Simulation summary

We ran r²SCAN on LaScO3 [C2/m] (-0.5% biaxial strain in the (100) plane) and found that its volume is 16.2 Å³/atom. Experiment gives unstrained LaScO3 (Pnma) a volume of 13.31 Å³/atom (diffraction).
We ran vdW-DF-C09 on LiScZr2 [Pmm2] (at 6 GPa) and found that its volume is 19.6 Å³/atom.
When InCuS₂ [P3m1, trigonal] is calculated with WC, the volume is 19.2 Å³/atom. Measurements on InCuS2 (I-42d) find a volume of 21.22 Å³/atom (diffraction).
When IrLi3N [Pm-3m] is calculated with SevenNet-0 (machine-learned potential), the volume is 11.5 Å³/atom.
We ran PBEsol on AuMg [P6₃/mmc, hexagonal] and found that its volume is 20.5 Å³/atom. Experiment gives AuMg (Pm-3m) a volume of 17.48 Å³/atom (diffraction).
We ran PET-OMat-S (machine-learned potential) on CuAlCr₄S₈ [F4̄3m, cubic] ((111) plane strained biaxially by -2%) and found that its volume is 17.2 Å³/atom.
When Li₂GeMoSe₆ [R3̄, rhombohedral] is calculated with r²SCAN, the volume is 20.6 Å³/atom.
We ran LDA on 1T-NiTe₂ [P3̄m1, trigonal] ((101̄0) plane strained biaxially by +1.5%) and found that its volume is 21.5 Å³/atom. When unstrained NiTe2 (P-3m1) is measured, the volume is 22.94 Å³/atom (diffraction).
When Hf4ZrN5 [R-3m] (+1% biaxial strain in the (010) plane) is calculated with AM05, the volume is 11.6 Å³/atom.
We ran PBE+U on RbNiSnO4 [Pnma] and found that its volume is 16.5 Å³/atom.
When Sr₂NbZrO₆ [P4/mmm, tetragonal] is calculated with MACE-MPA-0 (machine-learned potential), the volume is 14.2 Å³/atom.
When CoPdTe₄ [P2/m, monoclinic] is calculated with PET-OMat-S (machine-learned potential), the volume is 24.4 Å³/atom.
We ran MACE-MPA-0 (machine-learned potential) on β-Sn₃N₄ and found that its volume is 17.1 Å³/atom.
We ran PBE+D3(BJ) on zinc-blende ZnO and found that its volume is 12.0 Å³/atom. In the lab, ZnO (P63mc) shows a volume of 11.80 Å³/atom (diffraction).
We ran LAK on PdNiGe₂ [Pmn2₁, orthorhombic] ((010) plane strained biaxially by -2.4%) and found that its volume is 15.3 Å³/atom.
When NbMn₂Al [Fm3̄m, cubic] is calculated with SevenNet-l3i5 (machine-learned potential), the volume is 13.6 Å³/atom.
When Zn₄ZrSb₂As₂ [P4/mmm, tetragonal] is calculated with PET-OMAD-S (machine-learned potential), the volume is 21.7 Å³/atom.
When zinc-blende HgSe [F-43m] is calculated with PBE+U, the volume is 30.8 Å³/atom. Measurements on HgSe (F-43m) find a volume of 27.98 Å³/atom (diffraction).
We ran PBE+D3(BJ) on Cd2SSe [P3m1] and found that its volume is 27.3 Å³/atom.
We ran rVV10 on SiC [P3m1, trigonal] and found that its volume is 11.5 Å³/atom. When SiC (24-layer polytype, R3m) is measured, the volume is 10.37 Å³/atom (diffraction).
We ran optB88-vdW on WTaSe₂Te₂ [P3m1, trigonal] (at a pressure of 4 GPa) and found that its volume is 23.1 Å³/atom.
When YLuAl₂O₆ [P3̄m1, trigonal] ((0001) plane strained biaxially by +0.8%) is calculated with MACE-MPA-0+D3(BJ) (machine-learned potential), the volume is 11.6 Å³/atom.
When SiO2 [P6422] (+1% uniaxial strain along [11-20]) is calculated with Tersoff (force field), the volume is 14.3 Å³/atom. As measured, unstrained SiO2 (P6222) has a volume of 13.23 Å³/atom (diffraction).
We ran PET-OMAD-S (machine-learned potential) on Al₂CS [R3m, rhombohedral] (+0.5% [11̄00] uniaxial strain) and found that its volume is 15.4 Å³/atom.